We ran EAM (force field) on B2 CuPd in Pm-3m and found that its mean atomic volume is 13.7 Å3/atom. Experimentally, it has a volume of 13.34 Å³/atom (diffraction).
When LiMnPt2Sn2 in P-4m2 is calculated with DFT (PBEsol), the mean atomic volume is 19.3 Å3/atom.
When intermetallic Ti6CrGa5 in Immm is calculated with SevenNet-0 (machine-learned potential), the mean atomic volume is 15.6 Å3/atom.
When RuVMoZr3Si3 in Pm is calculated with r2SCAN meta-GGA, the mean atomic volume is 16.4 Å3/atom.
When ZnCd2SeTe2 in I-4m2 is calculated with r2SCAN meta-GGA, the mean atomic volume is 30.8 Å3/atom.
We ran DFT-LDA on KNaMg2Bi2 in P4mm and found that its mean atomic volume is 29.7 Å3/atom.
We ran MACE-MPA-0+D3(BJ) (machine-learned potential) on BeLi2GeSe4 in I-4 and found that its mean atomic volume is 20.9 Å3/atom.
When intermetallic TaMn2Al in Fm-3m is calculated with DFT (PBEsol), the mean atomic volume is 13.0 Å3/atom.
We ran HSE06 hybrid DFT on Ga2SeTe2 in Cc and found that its mean atomic volume is 30.5 Å3/atom.
When barium strontium aluminum oxide (BaSrAl4O8) in P1 is calculated with DFT (PBEsol), the mean atomic volume is 14.3 Å3/atom.
We ran MACE-MPA-0 (machine-learned potential) on HgBa2AsP in Cmc21 and found that its mean atomic volume is 32.4 Å3/atom.
We ran r2SCAN meta-GGA on CaGe2O5 in Pbam and found that its mean atomic volume is 10.9 Å3/atom. In experiments on CaGe2O5 (P1), the volume is 11.28 Å³/atom (diffraction).
We ran SevenNet-0 (machine-learned potential) on Al4AsP3 in Pm-3m and found that its mean atomic volume is 16.9 Å3/atom.
When mercuric selenide (HgSe) in Pmmn is calculated with PET-OMat-S (machine-learned potential), the mean atomic volume is 33.8 Å3/atom. In the lab, HgSe (F-43m) shows a volume of 27.98 Å³/atom (diffraction).
When yttrium scandium nitride (Y5ScN6) in C2/m is calculated with DFT (PBEsol), the mean atomic volume is 13.8 Å3/atom.
When Cs2SCl4Br2 in I4/mmm is calculated with r2SCAN+D3(BJ)+SOC, the mean atomic volume is 30.7 Å3/atom.
When intermetallic YZr4Ru5 in P4/mmm is calculated with r2SCAN meta-GGA, the mean atomic volume is 17.8 Å3/atom.
We ran r2SCAN+D3(BJ) on ReMo4S8Se2 in Cm and found that its mean atomic volume is 18.3 Å3/atom.
When Zr4Ti2Ge3 in Amm2 is calculated with r2SCAN meta-GGA, the mean atomic volume is 19.3 Å3/atom.
When intermetallic Sr2Ag in C2/m is calculated with DFT (PBEsol), the mean atomic volume is 37.6 Å3/atom.
When sodium scandium niobium nitride (NaSc2NbN4) in Fmm2 is calculated with r2SCAN meta-GGA, the mean atomic volume is 11.6 Å3/atom.
We ran DFT (PBEsol) on Au3SbBi2 in Cmcm and found that its mean atomic volume is 24.3 Å3/atom.
When calcium pyroniobate (Ca2Nb2O7) in C2/m is calculated with MACE-MPA-0 (machine-learned potential), the mean atomic volume is 16.7 Å3/atom. Measurements on Ca2Nb2O7 (Pna21) find a volume of 12.73 Å³/atom (293 K, diffraction).
When Ca5Bi2O2 in P4/mmm is calculated with r2SCAN meta-GGA, the mean atomic volume is 24.2 Å3/atom.